DFT results

1. chalcopyrite AlCuSe2: DFT-PBEsol unit cell dimension a 5.562 Å, lattice parameter c 11.04 Å, mass density 4.835 g/cm3, average nearest-neighbor distance 2.398 Å, mean nearest-neighbour (NN) distance of copper for a coordination number of 4 2.394 Å [experimental value: a = 5.606, c = 10.901 Å (chalcopyrite), density 4.7 g/cm³ (chalcopyrite)]
2. In3GaN4 (No. 156), C-for-N substitution (C(N)) (site 3 of 4), 25% C-doped: DFT-PBEsol unit cell dimension a 3.422 Å, lattice parameter c 11.52 Å, ⟨d_NN⟩ (dopant site, 4-fold coordination) 2.186 Å, ΔV_atom/V_atom 1.501 %
3. PbCaF4 (No. 11), O-for-F substitution (O(F)) (site 1 of 4), 6.25% O-doped: DFT-PBEsol unit cell dimension a 6.156 Å, lattice parameter b 3.725 Å, lattice parameter c 7.281 Å, ⟨d_NN⟩ (dopant site, 3-fold coordination) 2.334 Å, ΔV_atom/V_atom -1.511 %
4. GaCr3 (No. 223), Si-for-Ga substitution (Si(Ga)), on 1 of 8 sublattice sites: DFT-PBEsol unit cell dimension a 4.524 Å, ⟨d_NN⟩ (dopant site, 12-fold coordination) 2.505 Å, ΔV_atom/V_atom -0.634 %
5. Sb4Se3Te3, As-for-Se substitution (As(Se)) (6-fold site) in a sheet, on 1 of 6 sublattice sites: DFT-r2SCAN unit cell dimension a 4.219 Å, lattice parameter b 7.112 Å, geometric thickness (center to center of the outermost atoms) 7.610 Å, ⟨d_NN⟩ (dopant site, 6-fold coordination) 3.039 Å, ΔA_atom/A_atom 0.608 %
6. Pd5Ti3 (No. 123), Au-for-Pd substitution (Au(Pd)) (next to 5 Pd and 5 Ti), on 1 of 20 sublattice sites: DFT-PBE unit cell dimension a 3.311 Å, lattice parameter c 11.51 Å, ⟨d_NN⟩ (dopant site, 10-fold coordination) 2.797 Å, ΔV_atom/V_atom 0.507 %
7. InLiO2 (No. 141), Mg-for-Li substitution (Mg(Li)), 25% Mg-doped: DFT-PBEsol unit cell dimension a 4.440 Å, lattice parameter c 9.032 Å, ⟨d_NN⟩ (dopant site, 4-fold coordination) 2.135 Å, ΔV_atom/V_atom 2.020 %
8. Zr2GeSiO8 (No. 82), Y-for-Zr substitution (Y(Zr)) (site 1 of 2), on 1 of 4 sublattice sites: DFT-PBEsol unit cell dimension a 4.838 Å, lattice parameter c 10.65 Å, ⟨d_NN⟩ (dopant site, 8-fold coordination) 2.301 Å, ΔV_atom/V_atom 2.834 %
9. Ga4In3P5As2 (No. 8), Se-for-As substitution (Se(As)) (next to 3 Ga and 1 In), on 1 of 4 sublattice sites: DFT-r2SCAN unit cell dimension a 17.57 Å, lattice parameter b 4.084 Å, lattice parameter c 9.853 Å, ⟨d_NN⟩ (dopant site, 4-fold coordination) 2.606 Å, ΔV_atom/V_atom 1.049 %
10. MoTiSi4 (No. 13): DFT-r2SCAN unit cell dimension a 5.923 Å, lattice parameter b 4.662 Å, lattice parameter c 5.938 Å
11. SnZnO3 (No. 155), Bi-for-Sn substitution (Bi(Sn)), on 1 of 8 sublattice sites: DFT-PBEsol unit cell dimension a 5.309 Å, lattice parameter c 14.28 Å, ⟨d_NN⟩ (dopant site, 6-fold coordination) 2.236 Å, ΔV_atom/V_atom 1.621 %
12. Mo2SSe3 (P3m1), Nb substituting for Mo (next to 6 Se), 25% Nb: r2SCAN+D3(BJ) unit cell dimension a 3.307 Å, lattice parameter c 12.76 Å, ⟨d_NN⟩ (dopant site, 6-fold coordination) 2.568 Å, ΔV_atom/V_atom 1.935 %
13. Zn2CdS2Se (No. 8), P-for-S substitution (P(S)) (site 4 of 4), 8.33% P-doped: DFT-PBE unit cell dimension a 15.07 Å, lattice parameter b 3.987 Å, lattice parameter c 9.646 Å, ⟨d_NN⟩ (dopant site, 4-fold coordination) 2.407 Å, ΔV_atom/V_atom 0.061 %
14. NbAlPb2O6 (No. 123): DFT (LDA) unit cell dimension a 3.909 Å, lattice parameter c 7.717 Å
15. Mo2Nb2CN3 (No. 156): DFT-PBEsol unit cell dimension a 2.884 Å, lattice parameter c 11.46 Å
16. Ga2AlAs3 (No. 156): DFT-r2SCAN unit cell dimension a 4.010 Å, lattice parameter c 9.820 Å, mass density 4.750 g/cm3, average nearest-neighbor distance 2.454 Å, closest atom–atom distance 2.452 Å
17. MgCd2ZnO4 (P3m1): DFT-PBEsol unit cell dimension a 3.388 Å, lattice parameter c 11.25 Å
18. Ni2Fe (No. 139): DFT-PBE unit cell dimension a 2.514 Å, lattice parameter c 10.59 Å, mass density 8.598 g/cm3, average nearest-neighbor distance 2.503 Å, closest atom–atom distance 2.503 Å [experimental value: Ni2Fe (awaruite, Pm-3m): density 8.1 g/cm³ (natural mineral, specific gravity, minor Co, S and SiO2)]
19. Al4N3P (No. 38): DFT-PBEsol unit cell dimension a 3.262 Å, lattice parameter b 6.651 Å, lattice parameter c 9.311 Å
20. AuLi3 (No. 225): DFT-PBEsol unit cell dimension a 6.256 Å, mass density 5.909 g/cm3, average nearest-neighbor distance 2.709 Å, closest atom–atom distance 2.709 Å [experimental value: a = 6.302 Å (diffraction)]
21. PdSr2O3 (No. 71): DFT-PBEsol unit cell dimension a 3.507 Å, lattice parameter b 3.983 Å, lattice parameter c 12.70 Å [experimental value: a = 3.531 Å (295 K, powder X-ray diffraction, on the paper's own axes)]
22. LiF (No. 225), Cl-for-F substitution (Cl(F)), on 1 of 27 sublattice sites: DFT-r2SCAN unit cell dimension a 4.049 Å, ⟨d_NN⟩ (dopant site, 6-fold coordination) 2.218 Å, ΔV_atom/V_atom 4.503 %
23. GeS2 (Ibam), under -2.4% of biaxial strain in the (001) plane: rVV10 unit cell dimension a 5.658 Å, lattice parameter b 8.782 Å, lattice parameter c 5.961 Å
24. CuBrI (No. 115): PBE+D3(BJ) unit cell dimension a 3.816 Å, lattice parameter c 11.71 Å
25. Ti2NbMoAl12 (Pmmm), Ga substituting for Al (site 5 of 6), 1 in 24: DFT-PBEsol unit cell dimension a 3.801 Å, lattice parameter b 7.595 Å, lattice parameter c 8.523 Å, ⟨d_NN⟩ (dopant site, 12-fold coordination) 2.798 Å, ΔV_atom/V_atom -0.026 %
26. Zr3Hf (No. 194), Ta-for-Hf substitution (Ta(Hf)), on 1 of 6 sublattice sites: DFT-PBEsol unit cell dimension a 6.333 Å, lattice parameter c 5.074 Å, ⟨d_NN⟩ (dopant site, 12-fold coordination) 3.111 Å, ΔV_atom/V_atom -0.840 %
27. Pb3Ba (No. 166): DFT-PBEsol unit cell dimension a 7.245 Å, lattice parameter c 25.75 Å, mass density 9.690 g/cm3, average nearest-neighbor distance 3.360 Å, closest atom–atom distance 3.180 Å [experimental value: a = 7.287, c = 25.77 Å (hR9), density 9.62 g/cm³ (Mg3In type, single crystal, X-ray density, single-crystal X-ray diffraction)]
28. SnGe2SeTe2 (P3m1), Sb substituting for Se, 1 in 4: DFT-PBEsol unit cell dimension a 4.166 Å, lattice parameter c 10.50 Å, ⟨d_NN⟩ (dopant site, 6-fold coordination) 2.936 Å, ΔV_atom/V_atom -0.115 %
29. HfSn3S8 (R-3m), Bi substituting for S (next to 3 Sn), 1 in 32: DFT-r2SCAN unit cell dimension a 7.399 Å, lattice parameter c 18.51 Å, ⟨d_NN⟩ (dopant site, 3-fold coordination) 2.593 Å, ΔV_atom/V_atom 3.011 %
30. MnPt (No. 123), Zn-for-Pt substitution (Zn(Pt)), on 1 of 16 sublattice sites: DFT-PBEsol (remark: not the ground state) unit cell dimension a 2.859 Å, lattice parameter c 3.505 Å, ⟨d_NN⟩ (dopant site, 12-fold coordination) 2.724 Å, ΔV_atom/V_atom -0.503 %
31. α-Zr (P63/mmc): DFT-PBEsol unit cell dimension a 3.181 Å, lattice parameter c 5.124 Å, mass density 6.746 g/cm3, average nearest-neighbor distance 3.152 Å, closest atom–atom distance 3.152 Å [experimental value: a = 3.231, c = 5.146 Å (α, hexagonal), density 6.53 g/cm³]
32. AlIn5As6 (No. 1), Zn-for-In substitution (Zn(In)) (site 2 of 5), on 1 of 10 sublattice sites: DFT-r2SCAN unit cell dimension a 4.219 Å, lattice parameter b 7.336 Å, lattice parameter c 11.25 Å, ⟨d_NN⟩ (dopant site, 4-fold coordination) 2.466 Å, ΔV_atom/V_atom -2.129 %